Calculated properties

At the r2SCAN+DMFT at 600 K with a fixed double counting, paramagnetic level, NdNi2Cd20 (space group Fd-3m, cubic) (remark: 4f levels left out; 4f moments left out) shows a DMFT spectral gap in the paramagnetic state of 0.0 eV, a mass enhancement m*/m from DFT+DMFT of 1.05, a Sommerfeld coefficient γ per formula unit from DMFT of 19.8 mJ/(mol K²), a largest unscreened (instantaneous) local moment along one axis within DMFT of 0.86 μB and a max. long-lived local moment mz (DMFT, PM phase) of 0.05 μB. According to r2SCAN+DMFT at 600 K with a fixed double counting, paramagnetic, Fe2Co (space group I4/mmm, tetragonal) has a DMFT spectral gap in the paramagnetic state of 0.0 eV, a largest unscreened (instantaneous) local moment along one axis within DMFT of 2.48 μB and a max. long-lived local moment mz (DMFT, PM phase) of 2.05 μB. According to PBEsol+DMFT at 600 K with a fixed double counting, paramagnetic, FeBe (space group P4/mmm) has a DMFT spectral gap in the paramagnetic state of 0.0 eV, a largest unscreened (instantaneous) local moment along one axis within DMFT of 2.03 μB and a max. long-lived local moment mz (DMFT, PM phase) of 1.36 μB. At the r2SCAN+DMFT at 600 K with a fixed double counting, paramagnetic level, TiIrSi (space group Pnma) shows a DMFT spectral gap in the paramagnetic state of 0.0 eV, a mass enhancement m*/m from DFT+DMFT of 1.15, a Sommerfeld coefficient γ per formula unit from DMFT of 6.1 mJ/(mol K²), a largest unscreened (instantaneous) local moment along one axis within DMFT of 1.58 μB and a max. long-lived local moment mz (DMFT, PM phase) of 0.16 μB. According to PBEsol+DMFT at 600 K with a fixed double counting, paramagnetic, In2CrS4 (space group Imma) has a DMFT spectral gap in the paramagnetic state of 0.0 eV, a largest unscreened (instantaneous) local moment along one axis within DMFT of 4.01 μB and a max. long-lived local moment mz (DMFT, PM phase) of 3.90 μB. According to r2SCAN+DMFT at 600 K with a fixed double counting, paramagnetic, Ti5Sb (space group P-62m, hexagonal) (double counting: fixed, bands: r2scan, kelvin: 600) has a DMFT spectral gap in the paramagnetic state of 0.0 eV, a mass enhancement m*/m from DFT+DMFT of 1.20, a Sommerfeld coefficient γ per formula unit from DMFT of 20.9 mJ/(mol K²), a long-time local moment from DMFT of 0.16 μB and a DMFT instantaneous local magnetic moment of 1.654 μB. At the r2SCAN+DMFT at 600 K, paramagnetic level, LuCrO4 (space group I41/amd, tetragonal) (double counting: following, kelvin: 600) shows a DMFT spectral gap in the paramagnetic state of 0.0 eV and a largest unscreened (instantaneous) local moment along one axis within DMFT of 1.77 μB. At the r2SCAN+DMFT at 600 K with a fixed double counting, paramagnetic level, Mn7GaN2 (space group P4/mmm, tetragonal) shows a DMFT spectral gap in the paramagnetic state of 0.0 eV, a largest unscreened (instantaneous) local moment along one axis within DMFT of 3.94 μB and a max. long-lived local moment mz (DMFT, PM phase) of 3.82 μB. At the r2SCAN+DMFT at 600 K, paramagnetic level, CdCr2SeS3 (space group Imm2, orthorhombic) (double counting: following, kelvin: 600) shows a DMFT spectral gap in the paramagnetic state of 1.6 eV, a max. long-lived local moment mz (DMFT, PM phase) of 3.12 μB and a largest unscreened (instantaneous) local moment along one axis within DMFT of 3.32 μB. According to PBEsol+DMFT at 600 K with a fixed double counting, paramagnetic, ThCo2Sn2 (space group P4/nmm, tetragonal) has a DMFT spectral gap in the paramagnetic state of 0.0 eV, a mass enhancement m*/m from DFT+DMFT of 1.50, a Sommerfeld coefficient γ per formula unit from DMFT of 21.7 mJ/(mol K²), a largest unscreened (instantaneous) local moment along one axis within DMFT of 1.47 μB and a max. long-lived local moment mz (DMFT, PM phase) of 0.50 μB. At the PBEsol+DMFT at 600 K with a fixed double counting, paramagnetic level, monoclinic NiCo2Se4 (space group C2/m) shows a DMFT spectral gap in the paramagnetic state of 0.0 eV, a mass enhancement m*/m from DFT+DMFT of 1.49, a Sommerfeld coefficient γ per formula unit from DMFT of 16.1 mJ/(mol K²), a largest unscreened (instantaneous) local moment along one axis within DMFT of 1.37 μB and a max. long-lived local moment mz (DMFT, PM phase) of 0.28 μB. According to PBEsol+DMFT at 600 K with a fixed double counting, paramagnetic, PrMn4Al8 (space group I4/mmm) (remark: 4f levels left out; 4f moments left out) has a DMFT spectral gap in the paramagnetic state of 0.0 eV, a largest unscreened (instantaneous) local moment along one axis within DMFT of 2.75 μB and a max. long-lived local moment mz (DMFT, PM phase) of 2.16 μB. In experiments on Ti3Sb (phase not stated), the band gap is 0 eV (a metal, no gap). According to PBEsol+DMFT at 600 K with a fixed double counting, paramagnetic, Ti3Sb (space group I4/mcm, tetragonal) has a DMFT spectral gap in the paramagnetic state of 0.0 eV, a mass enhancement m*/m from DFT+DMFT of 1.25, a Sommerfeld coefficient γ per formula unit from DMFT of 15.0 mJ/(mol K²), a largest unscreened (instantaneous) local moment along one axis within DMFT of 1.69 μB and a max. long-lived local moment mz (DMFT, PM phase) of 0.22 μB. At the r2SCAN+DMFT at 600 K with a fixed double counting, paramagnetic level, CaMnC (space group P4/nmm, tetragonal) (double counting: fixed, kelvin: 600) shows a DMFT spectral gap in the paramagnetic state of 0.0 eV and a largest unscreened (instantaneous) local moment along one axis within DMFT of 1.96 μB. According to PBEsol+DMFT at 600 K with a fixed double counting, paramagnetic, Fe4Ni3 (space group P-1, triclinic) has a DMFT spectral gap in the paramagnetic state of 0.0 eV, a largest unscreened (instantaneous) local moment along one axis within DMFT of 2.52 μB and a max. long-lived local moment mz (DMFT, PM phase) of 2.10 μB. According to PBEsol+DMFT at 600 K with a fixed double counting, paramagnetic, Ti5NbC5 (space group Cm, monoclinic) (double counting: fixed, bands: pbesol, kelvin: 600) has a DMFT spectral gap in the paramagnetic state of 0.0 eV, a mass enhancement m*/m from DFT+DMFT of 1.10, a Sommerfeld coefficient γ per formula unit from DMFT of 9.7 mJ/(mol K²), a max. long-lived local moment mz (DMFT, PM phase) of 0.05 μB and a largest unscreened (instantaneous) local moment along one axis within DMFT of 1.65 μB. Experiment gives Ta2Co (I4/mcm) a band gap of 0 eV (C16, a metal, no gap). According to PBEsol+DMFT at 600 K with a fixed double counting, paramagnetic, Ta2Co (space group I4/mcm, tetragonal) has a DMFT spectral gap in the paramagnetic state of 0.0 eV, a mass enhancement m*/m from DFT+DMFT of 1.10, a Sommerfeld coefficient γ per formula unit from DMFT of 5.9 mJ/(mol K²), a largest unscreened (instantaneous) local moment along one axis within DMFT of 1.43 μB and a max. long-lived local moment mz (DMFT, PM phase) of 0.10 μB. In experiments on Co2CrAl (L2_1, Fm-3m), the band gap is 0 eV (metallic, no gap). According to r2SCAN+DMFT at 600 K with J = 0.3 eV and a fixed double counting, paramagnetic, Co2CrAl (space group Fm-3m) (j: 0.3, double counting: fixed, bands: r2scan, kelvin: 600) has a DMFT spectral gap in the paramagnetic state of 0.0 eV, a max. long-lived local moment mz (DMFT, PM phase) of 0.52 μB and a largest unscreened (instantaneous) local moment along one axis within DMFT of 1.78 μB. At the PBEsol+DMFT at 600 K with J = 0.62 eV and a fixed double counting, paramagnetic level, FeCo8 (space group I4/mmm, tetragonal) (j: 0.62, double counting: fixed, bands: pbesol, kelvin: 600) shows a DMFT spectral gap in the paramagnetic state of 0.0 eV, a mass enhancement m*/m from DFT+DMFT of 1.90, a Sommerfeld coefficient γ per formula unit from DMFT of 90.0 mJ/(mol K²), a max. long-lived local moment mz (DMFT, PM phase) of 1.20 μB and a largest unscreened (instantaneous) local moment along one axis within DMFT of 2.10 μB. At the PBEsol+DMFT at 600 K with a fixed double counting, paramagnetic level, CoNi (space group R-3m) shows a DMFT spectral gap in the paramagnetic state of 0.0 eV, a mass enhancement m*/m from DFT+DMFT of 2.18, a Sommerfeld coefficient γ per formula unit from DMFT of 32.2 mJ/(mol K²), a largest unscreened (instantaneous) local moment along one axis within DMFT of 1.65 μB and a max. long-lived local moment mz (DMFT, PM phase) of 0.89 μB. When NbAs (I41md) is measured, the band gap is 0 eV (metallic, no gap). According to r2SCAN+DMFT at 600 K with a fixed double counting, paramagnetic, niobium arsenide (NbAs) (space group I41md, tetragonal) has a DMFT spectral gap in the paramagnetic state of 0.0 eV, a largest unscreened (instantaneous) local moment along one axis within DMFT of 1.71 μB and a max. long-lived local moment mz (DMFT, PM phase) of 0.00 μB. According to PBEsol+DMFT at 600 K with a fixed double counting, paramagnetic, Fe2Co2Al7 (space group C2/m, monoclinic) has a DMFT spectral gap in the paramagnetic state of 0.0 eV, a mass enhancement m*/m from DFT+DMFT of 1.75, a Sommerfeld coefficient γ per formula unit from DMFT of 40.1 mJ/(mol K²), a largest unscreened (instantaneous) local moment along one axis within DMFT of 1.79 μB and a max. long-lived local moment mz (DMFT, PM phase) of 0.68 μB. According to r2SCAN+DMFT at 600 K with a fixed double counting, paramagnetic, FeBi2 (space group I4/mcm, tetragonal) has a DMFT spectral gap in the paramagnetic state of 0.0 eV, a largest unscreened (instantaneous) local moment along one axis within DMFT of 2.63 μB and a max. long-lived local moment mz (DMFT, PM phase) of 2.37 μB. According to PBEsol+DMFT at 600 K with a fixed double counting, paramagnetic, CoNi5 (space group P4/mmm, tetragonal) has a DMFT spectral gap in the paramagnetic state of 0.0 eV, a mass enhancement m*/m from DFT+DMFT of 2.20, a Sommerfeld coefficient γ per formula unit from DMFT of 116.2 mJ/(mol K²), a largest unscreened (instantaneous) local moment along one axis within DMFT of 1.72 μB and a max. long-lived local moment mz (DMFT, PM phase) of 1.12 μB.